* intermetallic MnFePtNi9 in P4mm, #99, -3.6% isotropic strain within the (001) plane: SevenNet-l3i5 (machine-learned potential) ΔE vs. the undeformed cell 23.93 meV/atom, mean in-plane stress (negative in compression) -9.966 GPa
* C3H5N9 in P-1, #2, +1% isotropic strain within the (001) plane: r²SCAN+D3(BJ) calculated band gap Eg 3.54 eV
* MoSi4C5 in R3m, #160, -0.5% isotropic strain within the (0001) plane: DFT-r2SCAN electronic density of states near the Fermi level (within about 0.2 eV) 0.135 states/eV per atom, ΔE vs. the undeformed cell 1.049 meV/atom, mean in-plane stress (negative in compression) -2.962 GPa
* VPt2SSe5 in P3m1, #156: r²SCAN+rVV10 calculated band gap Eg 0.00 eV
* HfTa2CrC3 (hafnium tantalum chromium carbide) in R3m, #160: BEEF-vdW (remark: doubtful: it includes the strain energy of another functional's geometry) formation energy from the elements -0.45 eV/atom
* Y4SiGeSe2 in Cmmm, #65: PET-OMat-S (machine-learned potential) average volume per atom 24.6 Å³/atom
* intermetallic VPd2Au in Cmcm, #63: DFT-r2SCAN (remark: not the ground state) average volume per atom 15.3 Å³/atom
* intermetallic AgPtAu6 in I4/mmm, #139, ε_biax = +2.25% in the (110) plane, all other strains zero: OFR2 (remark: doubtful) electronic density of states near the Fermi level (within about 0.2 eV) 0.315 states/eV per atom
* Fe5B2 (iron boride) in C2/c, #15: DFT-PBEsol net magnetization 1.31 μB per atom
* intermetallic CdAg3 in P6_3/mmc, #194, +1.5% isotropic strain within the (0001) plane: CHGNet 0.3.0 (machine-learned potential) ΔE vs. the undeformed cell 1.847 meV/atom, mean in-plane stress (negative in compression) 1.030 GPa
* Mg2PtPd3 in Cmmm, +0.75% biaxial strain in the (001) plane: DFT-PBEsol average volume per atom 15.2 Å³/atom
* AuVS2 in R-3m, at 15 GPa: WC electronic density of states near the Fermi level (within about 0.2 eV) 0.356 states/eV per atom, mean Fermi velocity ⟨vF⟩ 4.154 10⁵ m/s
* C6H8N2O3 in C2/c, #15, external pressure of 1.5 GPa: r²SCAN+rVV10 (remark: doubtful) me* 3.68 m0
* V3Si5Ge in C2, #5: DFT-r2SCAN formation energy from the elements -0.39 eV/atom
* WMnGaC (tungsten manganese gallium carbide) in P-6m2, #187: DFT-PBEsol mass per unit volume 11.13 g/cm3, average distance from each atom to its closest neighbor 2.169 Å, a-axis length 2.969 Å, c-axis lattice parameter 12.53 Å, mean bond length between the W site and its 3 nearest neighbours 2.121 Å
* CaH2 (calcium hydride) in Fm-3m, #225: r²SCAN+D3(BJ) median photon energy of the optical transitions 6.790 eV, energy per atom referenced to the P63/mmc structure -21.90 meV/atom
* Cs2YScSe4 (cesium yttrium scandium selenide) in P-3m1, #164: DFT-PBEsol calculated band gap Eg 1.45 eV
* As10Te3 in R-3m, #166, external pressure of 1.5 GPa: rev-vdW-DF2 electronic density of states near the Fermi level (within about 0.4 eV) 0.203 states/eV per atom
* LaCr7O12 (lanthanum chromium oxide) in Im-3, #204: DFT-r2SCAN (remark: doubtful: it includes the strain energy of another functional's geometry) formation energy from the elements -2.45 eV/atom
* Mn5Fe in Cm, -0.8% biaxial strain in the (100) plane: PET-OMat-S (machine-learned potential) ΔE vs. the undeformed cell 1.729 meV/atom, mean in-plane stress (negative in compression) -3.216 GPa
* CBr4 (carbon tetrabromide) in I-42m, #121: GW (G₀W₀@HSE06) calculated band gap Eg 6.31 eV
* Ba2Lu2S5 (barium lutetium sulfide) in Ima2, #46: BLYP calculated direct gap Eg,dir 1.847 eV
* P (phosphorus) in Pm-3m, #221: rev-vdW-DF2 average volume per atom 14.6 Å³/atom; vs lab value: P (Cmce): volume = 19.03 Å³/atom (293 K, diffraction)
* C18H12N2S2 in C2: SCC-DFTB+LJ (tight binding) calculated direct gap Eg,dir 3.053 eV
* antiperovskite Ba3SnO, -1.5% isotropic strain within the (001) plane: DFT-HSE06 calculated band gap Eg 0.18 eV
* Kr in Fm-3m: HISS calculated direct gap Eg,dir 9.276 eV; vs lab value: Kr (solid, Fm-3m): band gap = 11.7 eV (from Wannier series limit, n=2 and 3 lines, optical exciton series)
* HfZrTaTe6 in P3m1: DFT (LDA) electronic density of states near the Fermi level (within about 0.2 eV) 0.472 states/eV per atom
* YNi2Pb in P63/mmc: DFT-r2SCAN average volume per atom 18.2 Å³/atom
* Hf6CO2 in P-31m: DFT-PBEsol calculated band gap Eg 0.00 eV
* Sr2Ag2ZrSe4S in Cm: DFT-PBEsol formation energy from the elements -1.25 eV/atom
* Pt3Co3Ni4 in P3m1: MACE-MPA-0 (machine-learned potential) formation energy from the elements 0.03 eV/atom
* La4NiO8 in Cmmm, -1% uniaxial strain along [001]: PET-OMat-S (machine-learned potential) average volume per atom 13.9 Å³/atom